First-principles data

r2SCAN predicts that ordered Sc2P0.5As0.5Bi [P2/m] (biaxially strained by -1% in the (010) plane) has a longest center-to-vertex distance in the P coordination polyhedron of 2.713 angstrom and a perpendicular strain ε⊥ along the (010) normal of 0.724 %.

optB88-vdW predicts that ordered InP0.5As0.5 [P-4m2] has a lowest optical phonon frequency at Γ (imaginary shown as negative) of 45.77 1/cm.

PBEsol+DMFT predicts that AuCoInSb [P2/m] (Pm ordering, 67% unlike pairs) has a calculated E_gap of 0.0 eV.

r2SCAN predicts that AgAlGeS4 [I-4] (+1% [001] uniaxial strain) has a volume of 23 Å³/atom.

When unstrained PdSe2 (layered pentagonal, Pbca) is measured, the band gap is 0.5 eV (optical transmission and reflection). WC predicts that 1T-PdSe2 (-1% [1-100] uniaxial strain) has a calculated E_gap of 0.0 eV.

rVV10 predicts that C4H5NO4Se [P-1] has a calculated direct gap Eg,dir of 2.514 eV.

TM predicts that Hg2MgS2Se4Zn3 [Cm] has a harmonic average of the effective mass of holes over crystal directions of 0.260 m_e.

r2SCAN predicts that Co5Cu3 [R-3m] (biaxially strained by +1.5% in the (0001) plane) has a total magnetic moment per atom of 1.1 μ_B/atom.